Computed values

Calculations on Co substituting for V (site 1 of 2) in VWN2 in P-6m2 (11.1% Co) with GGA-PBEsol yield a lattice parameter a of 2.794 Å, a lattice parameter c of 16.47 Å, a mean distance between the dopant and its 6 nearest neighbours of 2.128 Å and a relative change in mean atomic volume of 0.029 %. With GGA-PBE, we obtain for Hg substituting for In (site 2 of 5) in In5AlP6 in Pm (1 in 10) a lattice parameter a of 7.177 Å, a b-axis lattice constant of 4.143 Å, a lattice parameter c of 10.23 Å, a mean distance between the dopant and its 4 nearest neighbours of 2.560 Å and a relative change in mean atomic volume of -0.236 %. With GGA-PBE, we obtain for a substitutional copper impurity at the zinc site (Cu_Zn) (site 7 of 7) in MgZn7O8 in Pm (Cu doping level: 14.3%) a lattice parameter a of 7.769 Å, a b-axis lattice constant of 3.290 Å, a lattice parameter c of 7.733 Å, a mean distance between the dopant and its 4 nearest neighbours of 2.002 Å and a relative change in mean atomic volume of -0.427 %. With GGA-PBE, we obtain for cubic barium hafnium sulfide a lattice parameter a of 5.011 Å. Calculations on eta-AuSn4 in Ccce with GGA-PBE yield a lattice parameter a of 6.686 Å, a b-axis lattice constant of 11.99 Å, a lattice parameter c of 6.572 Å, a D_calc of 8.472 g cm⁻³, a mean nearest-neighbor separation of 2.910 Å and a shortest nearest-neighbor distance of 2.910 Å. Experimentally, it has a = 6.516 Å (298 K, Bond X-ray diffractometry, on the paper's own axes). Experimentally, AuSn4 (η, PtSn4 type, Aea2) has a density of 9.2 g/cm³. Calculations on c-boron nitride with r²SCAN yield a lattice parameter a of 3.610 Å, a D_calc of 3.505 g cm⁻³, a mean nearest-neighbor separation of 1.563 Å and a shortest nearest-neighbor distance of 1.563 Å. As measured, it has a = 3.615 Å (zinc blende, high-pressure form) and a density of 3.45 g/cm³ (cubic (borazon), single crystal). Calculations on a substitutional zinc impurity at the silicon site (Zn_Si) (site 2 of 2) in Ba3SrSi8 in R32 (substituted fraction x = 1/16) with GGA-PBEsol yield a lattice parameter a of 9.402 Å, a lattice parameter c of 11.51 Å, a mean distance between the dopant and its 3 nearest neighbours of 2.447 Å and a relative change in mean atomic volume of 0.329 %. Calculations on Ga2Al5As7 in P1 with GGA-PBEsol yield a lattice parameter a of 5.676 Å, a b-axis lattice constant of 6.951 Å and a lattice parameter c of 8.974 Å. With LDA, we obtain for a sheet of SnS2 a lattice parameter a of 3.618 Å, a mean nearest-neighbor separation of 2.553 Å, a thickness d from the bottommost to the topmost atom of 2.936 Å and an average distance between S and its 3 nearest neighbours of 2.553 Å. Calculations on a sheet of NiO2 (under -1.5% of biaxial strain in its plane) with GGA-PBEsol yield a lattice parameter a of 2.744 Å and a thickness d from the bottommost to the topmost atom of 1.911 Å. Calculations on Sc2AuGaTe5 in P3m1 with rev-vdW-DF2 yield a lattice parameter a of 4.136 Å and a lattice parameter c of 16.77 Å. Calculations on defect chalcopyrite mercury selenogallate with r²SCAN yield a lattice parameter a of 5.808 Å and a lattice parameter c of 10.85 Å. Experiment gives HgGa2Se4 (I-4) a = 5.715, c = 10.78 Å (defect chalcopyrite, 298 K). Calculations on a substitutional phosphorus impurity at the sulfur site (P_S) (2-fold site) in antimony(III) sulfide (Sb2S3) in Pnma (P doping level: 4.17%) with PBE+D3(BJ) yield a lattice parameter a of 11.19 Å, a b-axis lattice constant of 3.834 Å, a lattice parameter c of 10.88 Å, a mean distance between the dopant and its 2 nearest neighbours of 2.607 Å and a relative change in mean atomic volume of -0.292 %. Calculations on P substituting for O (site 4 of 12) in WMo3O12 in Pm (4.17% P) with rVV10 yield a lattice parameter a of 3.919 Å, a b-axis lattice constant of 3.726 Å, a lattice parameter c of 15.04 Å, an average nearest-neighbor distance at the doped site of 2.237 Å and a relative change in mean atomic volume of 6.494 %. With GGA-PBEsol, we obtain for α-TiO in C2/m a lattice parameter a of 9.213 Å, a b-axis lattice constant of 4.125 Å, a lattice parameter c of 5.763 Å, a D_calc of 5.073 g cm⁻³, a mean nearest-neighbor separation of 2.020 Å and a lattice angle β of the conventional cell of 107.4 degrees. Experiment gives TiO (C2/m) a = 9.342 Å (polycrystal, powder XRD, on the paper's own axes) and a density of 4.93 g/cm³ (α, monoclinic, theoretical density). Calculations on a substitutional phosphorus impurity at the carbon site (P_C) in Hf2CN in R-3m (P doping level: 25%) with GGA-PBEsol yield a lattice parameter a of 3.287 Å, a lattice parameter c of 16.00 Å, a mean distance between the dopant and its 6 nearest neighbours of 2.423 Å and a relative change in mean atomic volume of 5.328 %. With r²SCAN, we obtain for a substitutional phosphorus impurity at the oxygen site (P_O) (site 3 of 5) in coesite (silicon(IV) oxide) (substituted fraction x = 1/16) a lattice parameter a of 7.496 Å, a b-axis lattice constant of 12.99 Å, a lattice parameter c of 7.581 Å, a mean distance between the dopant and its 2 nearest neighbours of 2.167 Å and a relative change in mean atomic volume of 11.06 %. Calculations on In2NSb in R3m with GGA-PBEsol yield a lattice parameter a of 3.883 Å, a lattice parameter c of 21.62 Å, a D_calc of 6.448 g cm⁻³, a mean nearest-neighbor separation of 2.344 Å and a shortest nearest-neighbor distance of 2.155 Å. With r²SCAN, we obtain for a substitutional gallium impurity at the silicon site (Ga_Si) (site 5 of 5) in carborundum (SiC) in Cm (substituted fraction x = 1/15) a lattice parameter a of 10.49 Å, a b-axis lattice constant of 3.045 Å, a lattice parameter c of 7.788 Å, a mean distance between the dopant and its 3 nearest neighbours of 2.001 Å and a relative change in mean atomic volume of 1.452 %. Calculations on TiSi2-type titanium digermanide with GGA-PBEsol yield a lattice parameter a of 4.983 Å, a b-axis lattice constant of 8.526 Å and a lattice parameter c of 8.745 Å. In experiments on it, a = 8.618, b = 5.037, c = 8.796 Å (powder XRD, on the paper's own axes). With GGA-PBEsol, we obtain for a (010)-cut slab of InAlN2 (≈12-Å-thick layer, indices in the ordered crystal's lattice basis) a lattice parameter a of 3.297 Å, a b-axis lattice constant of 5.377 Å, a mean nearest-neighbor separation of 1.940 Å and a thickness d from the bottommost to the topmost atom of 9.341 Å. With GGA-PBE, we obtain for C substituting for N (next to 3 Hf and 3 Ti) in HfZr2TiN4 in R3m (1 in 16) a lattice parameter a of 3.194 Å, a lattice parameter c of 31.15 Å, a mean distance between the dopant and its 6 nearest neighbours of 2.208 Å and a relative change in mean atomic volume of 0.422 %. With PBE+D3(BJ), we obtain for BiSb3Se2Te4 in Cm a lattice parameter a of 19.71 Å, a b-axis lattice constant of 4.208 Å, a lattice parameter c of 7.297 Å, a D_calc of 6.871 g cm⁻³, a mean nearest-neighbor separation of 2.983 Å and a lattice angle β of the conventional cell of 97.00 degrees. Calculations on a substitutional hafnium impurity at the titanium site (Hf_Ti) in TiAl2 in I4_1/amd (substituted fraction x = 1/8) with GGA-PBEsol yield a lattice parameter a of 3.955 Å, a lattice parameter c of 24.23 Å, a mean distance between the dopant and its 12 nearest neighbours of 2.850 Å and a relative change in mean atomic volume of 1.490 %. Calculations on Pt3Pd2 in R-3m with GGA-PBEsol yield a lattice parameter a of 2.750 Å, a lattice parameter c of 33.87 Å, a D_calc of 17.92 g cm⁻³, a mean nearest-neighbor separation of 2.750 Å and a shortest nearest-neighbor distance of 2.750 Å. With GGA-PBEsol, we obtain for P substituting for S (site 4 of 4) in MgS in P63mc (1 in 24) a lattice parameter a of 3.998 Å, a lattice parameter c of 26.22 Å, a mean distance between the dopant and its 4 nearest neighbours of 2.524 Å and a relative change in mean atomic volume of 0.524 %. With GGA-PBEsol, we obtain for Br substituting for S (next to 3 Cd and 3 Zn) in MgCdZnS3 in P3m1 (1 in 12) a lattice parameter a of 3.707 Å, a lattice parameter c of 9.078 Å, a mean distance between the dopant and its 6 nearest neighbours of 2.769 Å and a relative change in mean atomic volume of 2.352 %. Calculations on NbTiN2 in P3m1 with GGA-PBE yield a lattice parameter a of 3.205 Å, a lattice parameter c of 5.710 Å, a D_calc of 5.518 g cm⁻³, a mean nearest-neighbor separation of 1.975 Å and a shortest nearest-neighbor distance of 1.946 Å. With GGA-PBEsol, we obtain for a substitutional boron impurity at the carbon site (B_C) in Si2CGe in P3m1 (substituted fraction x = 1/9) a lattice parameter a of 3.427 Å, a lattice parameter c of 5.949 Å, a mean distance between the dopant and its 4 nearest neighbours of 2.059 Å and a relative change in mean atomic volume of 0.782 %. With r²SCAN+D3(BJ), we obtain for TaMoS2Se2 in R3m a lattice parameter a of 3.315 Å and a lattice parameter c of 37.32 Å. Calculations on Hf2Ti5N7 in P-1 with GGA-PBEsol yield a lattice parameter a of 3.045 Å, a b-axis lattice constant of 6.817 Å and a lattice parameter c of 7.462 Å. Calculations on SnSi4C5 in R3m with GGA-PBEsol yield a lattice parameter a of 3.177 Å and a lattice parameter c of 39.24 Å.